Calculated properties

1. indium(II) telluride (InTe) [P63/mmc, #194]: r²SCAN (remark: doubtful: it includes the strain energy of another functional's geometry) formation energy per atom -0.47 eV/atom [experimental value: InTe (I4/mcm): formation enthalpy -71.2 kJ/mol (298.15 K, direct synthesis in a calorimetric bomb)]
2. PVO4 [Cmmm, #65]: LDA (remark: not the ground state) formation energy per atom -2.53 eV/atom
3. BiAuLi2 [F-43m, #216]: PBE+D3(BJ) average volume per atom 18.5 A^3/atom [experimental value: volume 18.38 Å³/atom (diffraction)]
4. B2 RuNb: rSCAN average volume per atom 15.9 A^3/atom [experimental value: volume 16.14 Å³/atom (diffraction)]
5. TaCrC2 [R-3m, #166], ↑↓↑↓ spin stacking of (11-20) planes: PBE net magnetization 0.00 μ_B/atom
6. NbTaHf2C4 [P2/m, #10]: PET-MAD-S 1.6 (machine-learned potential) average volume per atom 11.7 A^3/atom
7. NiO [R-3m]: AM05 maximum site-projected spin moment 1.256 μ_B [experimental value: ordered moment 1.8 μB (NaCl type, rhombohedrally distorted, for Ni)]
8. InAuO2 [P63/mmc, #194], under uniaxial strain of -1.2% in the [11-20] direction: PBEsol (remark: doubtful) density of states within about 0.2 eV of the Fermi energy 0.066 states/eV per atom
9. SnPbI6 [R3, #146]: PBE+D3(BJ) average volume per atom 40.8 A^3/atom
10. Ta2Zn2O7 [Fd-3m, #227]: MACE-MPA-0 (machine-learned potential) isotropic aggregate VP 5.682 km/s, speed of sound (shear waves, polycrystal) 3.137 km/s, elastic-constant Debye temperature TD 447.9 K
11. CoRuSi4 [R-3m, #166]: LDA density of states within about 0.2 eV of the Fermi energy 0.341 states/eV per atom
12. gupeiite (triiron silicide), P = 20 GPa: WC density of states within about 0.2 eV of the Fermi energy 0.910 states/eV per atom, average vF 1.701 10⁵ m/s, spin polarization P close to the Fermi level 43.21 %, maximum site-projected spin moment 2.377 μ_B [experimental value: Fe3Si (D03, Fm-3m) at ambient pressure: ordered moment 2.3 μB (for Fe, B site, approximate, neutron diffraction)]
13. LiC [Immm, #71], biaxial ε∥ = +3%, (010) plane: GLLB-SC (remark: doubtful: the differences between the cells may be largely numerical noise or rounding) hole effective mass mh* harmonically averaged over directions 2.024 m₀
14. α-Sr3P2O8, biaxial ε∥ = +1.6%, (0001) plane: mBJ conduction-band effective mass 2.24 m₀
15. Co3W6V3C2 [Imm2, #44]: PBE average volume per atom 12.7 A^3/atom
16. TiTa2C2Si [P-3m1]: MACE-MPA-0 (machine-learned potential) (remark: without LO-TO splitting) ω_max(Γ) 579 1/cm